{"formula": "TiSnO4", "sg": "I41/amd", "xc": "HSE06", "ρ [g/cm^3]": 5.320, "average nearest-neighbor distance ⟨dNN⟩ [Å]": 1.834, "unit-cell parameter a [Å]": 6.608, "lattice constant c [Å]": 6.594, "⟨d⟩ from the Ti site to its 8 NNs [Å]": 2.588}
{"formula": "Fe₄SiGe₃", "sg": "Im3̄m", "xc": "vdW-DF2", "formation energy per atom [eV per atom]": 0.25}
{"formula": "V₅Ir", "sg": "Cmmm", "xc": "PBEsol", "lowest Γ-point phonon frequency excluding acoustic modes (imaginary reported as negative) [1/cm]": 145.6}
{"formula": "PbSnSeS", "sg": "C2/m", "xc": "MACE-MPA-0 (machine-learned potential)", "elastic-constant Debye temperature TD [K]": 198.5}
{"formula": "Zn₃InAlSe₆", "sg": "R3", "xc": "optB88-vdW", "hole effective mass (harmonic mean over directions) [m₀]": 0.564}
{"formula": "YVOSe₂", "sg": "C2/m", "case": "under 10 GPa", "xc": "r2SCAN", "remark": "without LO-TO splitting", "top zone-centre optical mode [1/cm]": 544}
{"formula": "LaCuOS", "sg": "P4/nmm", "experiment": "volume 17.00 Å³/atom (diffraction)", "xc": "r2SCAN", "average volume per atom [Å3/atom]": 16.9}
{"formula": "BaSrSc₂S₆", "sg": "Cm", "xc": "mTASK", "hole effective mass (harmonic mean over directions) [m₀]": 1.218}
{"formula": "Sc₃TiIn₄", "sg": "I4/mmm", "xc": "optB88-vdW", "electronic density of states near the Fermi level (within about 0.2 eV) [states/eV per atom]": 0.848, "spin polarization near EF [%]": -12.74, "maximum atom-resolved spin moment [μ_B]": 0.984}
{"formula": "FeRuSi8", "sg": "Cmmm", "xc": "HSE06", "formation energy per atom [eV per atom]": -0.06}
{"formula": "SrCaPd₂Ga₂", "sg": "P3̄m1", "case": "using the SrCaAu₂Ga₂ cell parameters", "xc": "r2SCAN", "average nearest-neighbor distance ⟨dNN⟩ [Å]": 2.849, "⟨d⟩ from the Pd site to its 3 NNs [Å]": 2.641}
{"formula": "FeCu₂Al₄", "sg": "I4/mmm", "xc": "LDA", "electronic density of states near the Fermi level (within about 0.2 eV) [states/eV per atom]": 0.474}
{"formula": "CoNiZn2", "sg": "P4/mmm", "xc": "SOGGA", "electronic density of states near the Fermi level (within about 0.2 eV) [states/eV per atom]": 0.655, "average vF [10⁵ m/s]": 2.732}
{"formula": "Rh₅Zn", "sg": "P4/mmm", "case": "+1.6% equibiaxial strain in (001)", "xc": "r2SCAN", "electronic density of states near the Fermi level (within about 0.2 eV) [states/eV per atom]": 1.263, "E_strained − E_unstrained [meV atom⁻¹]": 6.985, "average in-plane stress (σxx + σyy)/2 (tensile > 0) [GPa]": 4.771}
{"formula": "Sc₂RuIn", "sg": "P4/mmm", "xc": "PBEsol", "remark": "without LO-TO splitting", "top zone-centre optical mode [1/cm]": 296}
{"formula": "Zr2CdC", "sg": "P63/mmc", "xc": "HSE06", "calculated bandgap energy [eV]": 0.00}
{"formula": "Li₂Nb₂Se₃O", "sg": "P3m1", "xc": "MS-PBEl", "average volume per atom [Å3/atom]": 16.0}
{"formula": "Ge₄SSeTe₂", "sg": "R3m", "xc": "HSE12s", "calculated minimum direct band gap [eV]": 0.919, "hole effective mass (harmonic mean over directions) [m₀]": 0.314}
{"formula": "SiGe₉", "sg": "I4̄m2", "case": "+1.6% strain applied along the [110] axis", "xc": "r2SCAN", "E_strained − E_unstrained [meV atom⁻¹]": 1.947, "longitudinal stress in uniaxial tension (+) or compression (−) [GPa]": 1.746}
{"formula": "antifluorite Ca₂Sn", "xc": "TM", "average volume per atom [Å3/atom]": 35.1}
{"formula": "SnSe2", "sg": "R-3m", "case": "at 1.5 GPa", "experiment": "SnSe2 (phase not stated): smallest direct gap 1.97 eV (single crystal, 77 K, allowed direct transitions, n-type, optical absorption)", "xc": "r2SCAN+rVV10", "calculated minimum direct band gap [eV]": 0.588}
{"formula": "Cs₂Ni₃Se₄", "sg": "Fmmm", "xc": "PBEsol", "remark": "without LO-TO splitting", "top zone-centre optical mode [1/cm]": 308}
{"formula": "CdMgSTe", "sg": "Pmm2", "case": "-2.25% equibiaxial strain in (100)", "xc": "LDA", "calculated bandgap energy [eV]": 0.72}
{"formula": "SrPbFeBiO₆", "sg": "F4̄3m", "xc": "SCAN", "remark": "not the ground state", "magnetic moment per atom [Bohr magnetons per atom]": 0.31}